{"compound": "FeCoPd2", "space_group": "Cmmm", "method": "EAM (force field)", "remark": "without LO-TO splitting", "top zone-centre optical mode [cm⁻¹]": 255}
{"compound": "rhombohedral ordered In0.5Ga0.5As0.5Sb0.5", "space_group": "R3m, No. 160", "system": "under an applied pressure of 4 GPa", "method": "DFT-PBE", "remark": "without LO-TO splitting", "top zone-centre optical mode [cm⁻¹]": 251}
{"compound": "orthorhombic ordered GeS0.4Se0.6", "space_group": "Immm, No. 71", "method": "MACE-MPA-0 (machine-learned potential)", "remark": "without LO-TO splitting", "top zone-centre optical mode [cm⁻¹]": 221}
{"compound": "trigonal ordered Cd0.5Zn0.5S0.75Se0.25", "space_group": "P3m1, No. 156", "method": "DFT-PBEsol", "remark": "without LO-TO splitting", "top zone-centre optical mode [cm⁻¹]": 331}
{"compound": "tetragonal ordered Sn0.5Ge0.5O", "space_group": "P4/nmm, No. 129", "system": "(001) in-plane biaxial strain of +3%", "method": "rev-vdW-DF2", "remark": "without LO-TO splitting", "top zone-centre optical mode [cm⁻¹]": 493}
{"compound": "cubic Ni2AuSn", "space_group": "F-43m, No. 216", "method": "MACE-MPA-0 (machine-learned potential)", "remark": "without LO-TO splitting", "top zone-centre optical mode [cm⁻¹]": 161}
{"compound": "orthorhombic V3O2F4", "space_group": "Pmn2_1, No. 31", "method": "PET-OMat-S (machine-learned potential)", "remark": "without LO-TO splitting", "top zone-centre optical mode [cm⁻¹]": 684}
{"compound": "Hf2ZrSSe5", "space_group": "P3m1", "system": "-1.6% biaxial strain in the (0001) plane", "method": "MACE-MPA-0+D3(BJ) (machine-learned potential)", "remark": "without LO-TO splitting", "top zone-centre optical mode [cm⁻¹]": 314}
{"compound": "orthorhombic ordered Ba0.5Ca0.5HfO3", "space_group": "Pmm2, No. 25", "method": "MACE-MPA-0 (machine-learned potential)", "remark": "without LO-TO splitting", "top zone-centre optical mode [cm⁻¹]": 773}
{"compound": "Ce2BiAlO6", "space_group": "P4/mmm", "method": "MACE-MPA-0 (machine-learned potential)", "remark": "without LO-TO splitting", "top zone-centre optical mode [cm⁻¹]": 750}
{"compound": "MoSi2-type OsAl2", "system": "(001) in-plane biaxial strain of -0.8%", "method": "DFT-PBE", "remark": "without LO-TO splitting", "top zone-centre optical mode [cm⁻¹]": 456}
{"compound": "rhombohedral PbHgSeTe", "space_group": "R3m, No. 160", "method": "MACE-MPA-0+D3(BJ) (machine-learned potential)", "remark": "without LO-TO splitting", "top zone-centre optical mode [cm⁻¹]": 140}
{"compound": "MgAgAs-type ScAuSn", "system": "uniaxially strained by +1.5% along [001]", "method": "DFT-PBE", "remark": "without LO-TO splitting", "top zone-centre optical mode [cm⁻¹]": 195}
{"compound": "tetragonal MgLaLuO4", "space_group": "I4mm, No. 107", "method": "MACE-MPA-0 (machine-learned potential)", "remark": "without LO-TO splitting", "top zone-centre optical mode [cm⁻¹]": 762}
{"compound": "alpha-W2C", "space_group": "P-3m1", "system": "+0.8% biaxial strain in the (0001) plane", "method": "MACE-MPA-0 (machine-learned potential)", "remark": "without LO-TO splitting", "top zone-centre optical mode [cm⁻¹]": 478}
{"compound": "orthorhombic Mg2Co3O5", "space_group": "Imm2, No. 44", "method": "MACE-MPA-0 (machine-learned potential)", "remark": "without LO-TO splitting", "top zone-centre optical mode [cm⁻¹]": 545}
{"compound": "ScAl3N4", "space_group": "Pm-3m", "system": "+3% uniaxial strain along [110], other dimensions held", "method": "PET-MAD-S 1.6 (machine-learned potential)", "remark": "without LO-TO splitting", "top zone-centre optical mode [cm⁻¹]": 718}
{"compound": "rhombohedral TiSiC2", "space_group": "R3m, No. 160", "method": "DFT-PBE", "remark": "without LO-TO splitting", "top zone-centre optical mode [cm⁻¹]": 739}
{"compound": "WZ InAs", "method": "DFT-r2SCAN", "remark": "without LO-TO splitting", "top zone-centre optical mode [cm⁻¹]": 212, "experiment": "InAs (P63mc): highest zone-centre phonon 217.2 cm⁻¹ (nanostructure, 78 K, Raman scattering)"}
{"compound": "NaLi3H4", "space_group": "Pmmm", "method": "DFT-PBE", "remark": "without LO-TO splitting", "top zone-centre optical mode [cm⁻¹]": 1129}
{"compound": "In2SeS", "space_group": "P-6m2", "method": "PET-OMat-S+D3(BJ) (machine-learned potential)", "remark": "without LO-TO splitting", "top zone-centre optical mode [cm⁻¹]": 271}
{"compound": "trigonal HfNb2V3N6", "space_group": "P3m1, No. 156", "method": "SevenNet-0 (machine-learned potential)", "remark": "without LO-TO splitting", "top zone-centre optical mode [cm⁻¹]": 688}
{"compound": "NiAs-type MoN", "space_group": "P6_3/mmc, No. 194", "system": "uniaxially strained by -3% along [1-100]", "method": "PET-OMAD-S (machine-learned potential)", "remark": "without LO-TO splitting", "top zone-centre optical mode [cm⁻¹]": 646}
{"compound": "orthorhombic Li2AgBi", "space_group": "Cmcm, No. 63", "method": "PBEsol+D3", "remark": "without LO-TO splitting", "top zone-centre optical mode [cm⁻¹]": 423}
{"compound": "tetragonal NaLaMoO5", "space_group": "P4/nmm, No. 129", "method": "PET-MAD-S 1.6 (machine-learned potential)", "remark": "without LO-TO splitting", "top zone-centre optical mode [cm⁻¹]": 872}
{"compound": "tetragonal ordered Sn0.25Si0.25Ge0.5", "space_group": "I-42d, No. 122", "system": "(001) in-plane biaxial strain of -2%", "method": "DFT-PBEsol", "remark": "without LO-TO splitting", "top zone-centre optical mode [cm⁻¹]": 404}
{"compound": "AlB2-type NbB2", "space_group": "P6/mmm, No. 191", "method": "PET-OMAD-S (machine-learned potential)", "remark": "without LO-TO splitting", "top zone-centre optical mode [cm⁻¹]": 764}
{"compound": "cubic Cs2HfI6", "space_group": "Fm-3m, No. 225", "method": "DFT-PBEsol", "remark": "without LO-TO splitting", "top zone-centre optical mode [cm⁻¹]": 151}
{"compound": "zinc-blende InSb", "system": "under an applied pressure of 4 GPa", "method": "DFT-PBE", "remark": "without LO-TO splitting", "top zone-centre optical mode [cm⁻¹]": 184, "experiment": "InSb (zincblende, F-43m) at ambient pressure: highest zone-centre phonon 179.6 cm⁻¹ (300 K, polarized micro-Raman)"}
{"compound": "rock-salt TiN", "space_group": "Fm-3m", "method": "PET-MAD-S 1.6 (machine-learned potential)", "remark": "without LO-TO splitting", "top zone-centre optical mode [cm⁻¹]": 535}
{"compound": "GeSi3", "space_group": "Pmn21", "system": "+1.5% biaxial strain in the (010) plane", "method": "SevenNet-l3i5 (machine-learned potential)", "remark": "without LO-TO splitting", "top zone-centre optical mode [cm⁻¹]": 431, "experiment": "Si0.75Ge0.25 (diamond-type random alloy, Fd-3m): highest zone-centre phonon 502 cm⁻¹ (film, 300 K, Raman scattering)"}
{"compound": "trigonal Nb2C", "space_group": "P-3m1, No. 164", "system": "(0001) biaxial strain, ε_∥ = +2.4%, ε_⊥ = 0", "method": "MACE-MPA-0 (machine-learned potential)", "remark": "without LO-TO splitting", "top zone-centre optical mode [cm⁻¹]": 499}